[PBE] zinc telluride (ZnTe) in F4̄3m, biaxial ε_∥ = +1.2%, (001) plane: mean electron effective mass = 0.07 electron masses [measured: unstrained ZnTe (cubic, F-43m): electron mass 0.122 m_e]
[MACE-MPA-0 (machine-learned potential)] Pd-Hg-Ag compound Pd₂HgAg in C2/m, biaxial ε_∥ = -1%, (010) plane: energy relative to the unstrained cell = 1.656 meV/atom, mean in-plane stress, positive in tension = -1.516 GPa
[PW91] manganese iron telluride (MnFeTe₂), 2D sheet, uniaxially strained in-plane by +1%, normal to a shortest lattice vector: density of states within about 0.2 eV of the Fermi level = 0.611 states/eV per atom, spin polarisation near the Fermi level = 53.66 %, largest spin moment on one atom = 2.078 μB
[SCAN] cadmium tin oxide (CdSnO₃) in Cm: theoretical smallest direct gap = 0.614 eV [measured: CdSnO3 (Pnma): band gap 3.0 eV (powder)]
[r2SCAN] 15R-SiC, +1% biaxial strain parallel to (0001), zero out-of-plane strain: theoretical smallest direct gap = 3.666 eV [measured: unstrained SiC (3C, F-43m): smallest direct gap 5.8 eV (X5v-X1c critical point transition, assigned with band calculation, reflectivity)]
[PBEsol] HfSiS in P4/nmm, -1% biaxial strain in the (001) plane: energy relative to the unstrained cell = 3.208 meV/atom, mean in-plane stress, positive in tension = -2.963 GPa
[PBEsol] K4Cd2CS2 in P4/mmm, at 1 GPa: density of states within about 0.2 eV of the Fermi level = 0.486 states/eV per atom
[PBE] calcium magnesium fluoride (CaMgF₄) in Cmmm, uniaxial strain ∥ [100]: +3.6%: lattice constant a = 7.229 Å, lattice constant b = 7.131 Å, lattice constant c = 3.270 Å, density = 2.765 g/cm³, mean distance to the nearest neighbour = 2.091 Å, shortest distance from Ca to its first shell of neighbours = 2.270 Å
[r2SCAN+rVV10] Pb3ZnS2Se2 in Cm: hole mass (harmonic mean over directions) = 0.625 m_e
[PET-OMAD-S (machine-learned potential)] Y4Pd4InBi in P4/m: volume = 21.7 Å³ per atom
[PET-OMat-S (machine-learned potential)] GeS₂ in I4̄2d, uniaxial strain ∥ [110]: +1%: volume = 25.7 Å³ per atom [measured: unstrained GeS2 (I-42d): volume 22.88 Å³/atom (diffraction)]
[PBE] ZrMoCN in R3m: volume = 11.4 Å³ per atom
[PBE] TiO2-II in Pbcn: hole mass (harmonic mean over directions) = 1.559 m_e [measured: TiO2 (anatase, I41/amd): hole mass 0.8 m_e]
[PBEsol] WAg in Cmmm: formation energy = 0.64 eV per atom
[CHGNet 0.3.0 (machine-learned potential)] barium calcium titanium oxide (BaCaTi₂O₆) in Imm2, biaxial ε_∥ = +1%, (100) plane: energy relative to the unstrained cell = 1.756 meV/atom, mean in-plane stress, positive in tension = 2.145 GPa
[LDA] BiGa2AlP4 in Pm (remark: doubtful: it includes the strain energy of another functional's geometry): formation energy = -0.15 eV per atom
[HSE06@PBE] CuPt-ordered InGaP2 in R3m: theoretical band gap = 1.48 eV [measured: band gap 1.85 eV (CuPt-ordered, 298 K, ordered alloy, smallest gap observed)]
[PBE] chromium nickel titanium oxide (CrNiTi₂O₆) in R3 (remark: not the ground state): formation energy = -2.29 eV per atom
[PBE] scandium yttrium nitride (Sc₄YN₅) in R3̄m (remark: doubtful: it includes the strain energy of another functional's geometry): formation energy = -1.89 eV per atom
[r2SCAN+rVV10] yttrium scandium indium nitride (YScInN₃) in Imm2: mean electron effective mass = 0.42 electron masses
[PBE] PbFCl-type YOCl, sheared by +2.25% between the [001] and [100] axes: static dielectric constant = 20.1
[PBEsol] lead cadmium zinc selenide (Pb₂Cd₃ZnSe₆) in P4/mmm, external pressure of 2 GPa: theoretical band gap = 0.00 eV
[LDA] AlB₃N₃P in P3m1, external pressure of 1 GPa: density of states within about 0.2 eV of the Fermi level = 0.089 states/eV per atom
[HSE06] CrAlO2Cl2 in Pmm2: theoretical band gap = 3.64 eV
[PBE0@PBE] SiGe in P63/mmc, -2.4% uniaxial strain along [11-20]: theoretical band gap = 1.33 eV [measured: Si0.5Ge0.5 (alloy, amorphous): optical gap 1.45 eV (film, hydrogenated a-Si,Ge:H, about 50 at.% Ge, glow discharge, Tauc plot)]
[PBEsol] NbO2, sheet: density of states within about 0.2 eV of the Fermi level = 0.903 states/eV per atom
[WC] SiO2 in C2221, +3% uniaxial strain along [001] (remark: doubtful: this method may have relaxed the cell to another structure than the given one): theoretical band gap = 5.66 eV [measured: unstrained SiO2 (α-quartz, P3121): band gap 8.9 eV]
[r2SCAN+rVV10] H2NiO2 in P-3m1: lowest optical phonon at the zone centre (negative if imaginary) = 332.3 cm⁻¹
[PET-MAD-S 1.6+D3(BJ) (machine-learned potential)] ordered Sc₀.₈In₀.₂N in R3̄m, biaxial ε_∥ = +2.4%, (0001) plane: energy relative to the unstrained cell = 18.56 meV/atom, mean in-plane stress, positive in tension = 10.41 GPa
[LDA] Al3PAs2 in Imm2: lowest optical phonon at the zone centre (negative if imaginary) = 96.39 cm⁻¹
[PBE+D3(BJ)] Mo2SSe3 in P-6m2, -1.5% biaxial strain in the (0001) plane, other dimensions held: hole mass (harmonic mean over directions) = 1.256 m_e, energy relative to the unstrained cell = 7.003 meV/atom, mean in-plane stress, positive in tension = -3.837 GPa
[RPBE] titanium niobium silicide (TiNbSi₂) in Pmm2 (remark: doubtful: it includes the strain energy of another functional's geometry): formation energy = -0.40 eV per atom